First-principles data

Calculations on CoNi2Ga (space group P4/mmm, No. 123) (-3% uniaxial deformation along [001], cell otherwise fixed) with PBEsol (remark: without LO-TO splitting) yield a top zone-centre optical mode of 304 1/cm. Calculations on In2BNAs2 (space group P3m1) with r2SCAN (remark: without LO-TO splitting) yield a top zone-centre optical mode of 972 1/cm. Calculations on zinc-blende CdTe (space group F-43m) (+3.38% shear strain between [001] and [110]) with bond-order (force field) yield an E(ε) − E(0) of 2.400 meV per atom and a shear stress of 0.667 GPa. Calculations on K2SrSnS4 (space group I-42m, No. 121) ((001) biaxial strain, ε = -1.5%) with WC yield an E(ε) − E(0) of 2.212 meV per atom and a mean in-plane stress (negative in compression) of -0.819 GPa. With rVV10, we obtain for ordered Ba0.5Sr0.5Ge2As2 (space group P2/m, No. 10) a min. optical phonon freq. at Γ (imag. as negative) of 55.62 1/cm. Calculations on NbTa2VC2 (space group Pm) with r2SCAN-L (remark: doubtful: it includes the strain energy of another functional's geometry) yield a ΔE_f of -0.58 eV per atom. Calculations on LiICl2 (space group R-3m, No. 166) with LDA (VWN) (remark: doubtful) yield a reciprocal of the direction-averaged inverse hole effective mass of 2.104 m_e. With r2SCAN, we obtain for RbReCl6 (space group R-3) (-1% biaxial strain in the (10-10) plane) a calculated electronic band gap of 0.00 eV. Calculations on Nb3MoSi2Ge2 (space group Pmm2) with PBEsol yield a near-Fermi-level density of states (DOS, window half-width ≈ 0.2 eV) of 0.500 states/eV per atom. Calculations on Cu2SiTeS2 (space group Cc) with PBEsol yield a ΔE_f of -0.28 eV per atom. Calculations on Ag2CdSnSeSTe2 (space group Cm) with PET-MAD-S 1.6 (machine-learned potential) yield a min. optical phonon freq. at Γ (imag. as negative) of 30.13 1/cm. With r2SCAN, we obtain for NbNiPt (space group C2/c, No. 15) ((001) biaxial strain, ε = +1.5%) a near-Fermi-level density of states (DOS, window half-width ≈ 0.2 eV) of 0.683 states/eV per atom, an E(ε) − E(0) of 8.867 meV per atom and a mean in-plane stress (negative in compression) of 6.314 GPa. With HLE16, we obtain for Cs4TlBr5 (space group I4, No. 79) (remark: doubtful) a reciprocal of the direction-averaged inverse hole effective mass of 4.057 m_e. With r2SCAN+D3(BJ), we obtain for NbTiS3Te (space group P3m1, No. 156) a ΔE_f of -1.18 eV per atom. With PET-OMAD-S (machine-learned potential), we obtain for AgAlS2 (space group P3m1, No. 156) ((11-20)-plane biaxial strain: +1.5%, cell clamped out of plane) an E(ε) − E(0) of 4.947 meV per atom and a mean in-plane stress (negative in compression) of 2.875 GPa. Calculations on ZrRuRhGa (space group F-43m, No. 216) with HISS (remark: without LO-TO splitting) yield a top zone-centre optical mode of 237 1/cm. Calculations on BaMgPd2Zn2 (space group P-3m1, No. 164) ((11-20)-plane biaxial strain: +1%, cell clamped out of plane) with HSE06 yield a min. optical phonon freq. at Γ (imag. as negative) of 54.30 1/cm. Calculations on Mg2Pb2SnS5 (space group R3m, No. 160) (+1.2% uniaxial strain parallel to [0001]) with PBEsol (remark: without LO-TO splitting) yield a top zone-centre optical mode of 316 1/cm. Calculations on HgTl (space group Pm-3m) with PET-OMAD-S (machine-learned potential) yield a ΔE_f of -0.02 eV per atom. With PET-OMat-S (machine-learned potential), we obtain for MgLa2VO6 (space group R-3) (remark: without LO-TO splitting) a top zone-centre optical mode of 684 1/cm. Calculations on NbNiSi (space group I4/mmm, No. 139) with r2SCAN yield a basal-plane ρ_e-ph at 300 K of 34.31 micro-ohm cm, a phonon-limited resistivity along the c axis at 300 K of 20.19 micro-ohm cm, an electron-phonon interaction constant lambda of 0.249 and a mean free path l_e of conduction electrons at 300 K of 5.874 nm. With HSE06, we obtain for MgPbSn2Te4 (space group P2/m, No. 10) a calculated electronic band gap of 0.24 eV. Calculations on GaAl2N3 (space group Immm, No. 71) ((010) biaxial strain, ε = -1.5%) with GW (G₀W₀@r2SCAN) yield a calculated min. direct gap of 4.908 eV. Experimentally, GaAl2N3 (alloy, P63mc) has a band gap of 4.87 eV (film, optical transmittance and reflectance). Calculations on Fr2AsCl5 (space group I4mm, No. 107) ((001) biaxial strain, ε = +0.75%) with r2SCAN+SOC yield an E(ε) − E(0) of 0.173 meV per atom and a mean in-plane stress (negative in compression) of 0.100 GPa. With PBEsol, we obtain for ordered Hf0.5Zr0.5GeO4 (space group I-4, No. 82) a birefringence Δn (n_e − n_o) of -0.063. Calculations on Zr2CuAs4 (space group P-4m2, No. 115) ((001) biaxial strain, ε = +1.5%) with PBEsol yield an atomic volume of 18.1 A^3/atom. With PBEsol, we obtain for BiInTe2 (space group R-3m, No. 166) an arithmetic mean of the Voigt and Reuss shear moduli of 22.80 GPa, a Young's modulus (Voigt–Reuss–Hill average) of 56.97 GPa, a single-crystal elastic constant C11 of 70.57 GPa, a single-crystal elastic constant C12 of 18.39 GPa, a single-crystal elastic constant C13 of 29.30 GPa and a single-crystal elastic constant C33 of 47.76 GPa. Calculations on RaSrSTe (space group R3m) (+3% uniaxial strain along [0001], other dimensions held) with r2SCAN yield an E(ε) − E(0) of 6.249 meV per atom and a longitudinal stress in uniaxial tension (+) or compression (−) of 1.799 GPa. Calculations on Mg2ScZrAu2Ag2 (space group P-4m2, No. 115) with r2SCAN yield a ΔE_f of -0.48 eV per atom. With PET-OMAD-S (machine-learned potential), we obtain for InGaAlN3 (space group Cm, No. 8) an arithmetic mean of the Voigt and Reuss shear moduli of 81.09 GPa, a Young's modulus (Voigt–Reuss–Hill average) of 209.4 GPa, a ν_H of 0.291, a theoretical Vickers hardness (H_v, empirical model) of 12.24 GPa, a longitudinal wave velocity of the polycrystalline aggregate of 6.942 km s⁻¹ and a polycrystalline transverse sound velocity of 3.768 km s⁻¹. Calculations on rocksalt SnSe (space group Fm-3m, No. 225) with PBEsol yield a density ρ of 6.228 g/cm³, an average nearest-neighbor distance of 2.976 Å, an a-axis length of 5.952 Å and a mean Sn-site bond distance (CN = 6) of 2.976 Å. When SnSe (Fm-3m) is measured, a = 6.02 Å (cF8). When SnSe (Pnma) is measured, the density is 6.18 g/cm³ (theoretical (fully dense) density). With r2SCAN, we obtain for Nb3WO8 (space group Pm-3m) an atomic volume of 10.1 A^3/atom.